| Formula | Space group | System | Functional | Remark | Result | experimental value |
|---|---|---|---|---|---|---|
| NaAg3Br3I | P4/mmm | - | PET-OMAD-S (machine-learned potential) | - | VRH shear modulus G 10.92 GPa; modulus of elasticity (Hill average) 30.03 GPa; highest Γ-point phonon frequency of the simulation cell 210.4 cm^-1; Poisson's ratio (Hill) 0.376; longitudinal acoustic velocity (polycrystalline average) 3.018 km/s; speed of sound (shear waves, polycrystal) 1.347 km/s | - |
| defect stannite zinc gallium sulfide | - | - | hybrid DFT (HSE06) | - | heat of formation -0.86 eV atom⁻¹ | - |
| Mg3ZnN | No. 221 | - | SevenNet-0 (machine-learned potential) | without LO-TO splitting | highest optical phonon frequency at Γ 300 cm^-1 | - |
| Pb2Se3 | No. 166 | - | hybrid DFT (HSE06) | - | electronic density of states near the Fermi level (within about 0.2 eV) 0.489 states/eV per atom | - |
| CaSc2O4 (calcium scandium oxide) | No. 11 | - | MACE-MPA-0 (machine-learned potential) | - | softest optical mode frequency at q = 0 (negative if unstable) 89.69 cm^-1 | - |
| K2NaInI4 | P2/m | +1.5% uniaxial strain along [010] | DFT (r2SCAN) | - | unit-cell parameter a 8.429 Å; b lattice parameter 4.962 Å; lattice constant c 8.515 Å; density 3.584 g/cc; mean distance to the closest neighbouring atom 3.406 Å; minimum first-shell distance around Na 3.326 Å | - |
| MgLaNi2P2 | No. 164 | (11-20) plane strained biaxially by -0.5% | DFT-PBEsol | without LO-TO splitting | highest optical phonon frequency at Γ 334 cm^-1 | - |
| NbMoW10 | No. 2 | - | PET-MAD-S 1.6 (machine-learned potential) | - | VRH shear modulus G 115.8 GPa; modulus of elasticity (Hill average) 295.5 GPa; Poisson's ratio (Hill) 0.276; longitudinal acoustic velocity (polycrystalline average) 4.630 km/s; speed of sound (shear waves, polycrystal) 2.577 km/s; Debye temperature derived from elastic moduli 338.5 K | - |
| zinc blende gallium(III) nitride | - | (110) plane strained biaxially by +1.2% | DFT (LDA) | - | mean atomic volume 11.4 Å^3/atom | unstrained GaN (P63mc): volume 11.52 Å³/atom (diffraction) |
| In4Bi | No. 164 | under uniaxial strain of +1.6% in the [1-100] direction | DFT-PBEsol | - | electronic density of states near the Fermi level (within about 0.2 eV) 0.433 states/eV per atom; total energy per atom referenced to zero strain 0.748 meV per atom; applied uniaxial stress (σ > 0 for tension) 0.517 GPa | - |
| HfV5C3N3 | No. 156 | - | DFT-PBEsol | - | mean atomic volume 9.1 Å^3/atom | - |
| Li3TaO4 (trilithium tantalate) | No. 12 | (001) plane strained biaxially by -3% | DFT-PBEsol | without LO-TO splitting | highest optical phonon frequency at Γ 746 cm^-1 | - |
| BeCuAgGeSe4 | No. 82 | - | vdW-DF3-opt2 | - | mean atomic volume 21.8 Å^3/atom | - |
| MoGeSi | No. 12 | - | DFT-PBEsol | - | longitudinal acoustic velocity (polycrystalline average) 7.403 km/s; speed of sound (shear waves, polycrystal) 4.670 km/s; Debye temperature derived from elastic moduli 634.3 K | - |
| In3AlSbAs3 | Pmm2 | - | HSE12+SOC | - | mean atomic volume 28.4 Å^3/atom | - |
| MnS2 | R-3m | - | rVV10 | - | electronic density of states near the Fermi level (within about 0.4 eV) 0.359 states/eV per atom; spin polarization ratio near the Fermi energy -22.65 %; highest spin magnetic moment among all atomic sites 2.833 μB | MnS2 (Pa-3): ordered moment 5 μB (for Mn, 4.2 K) |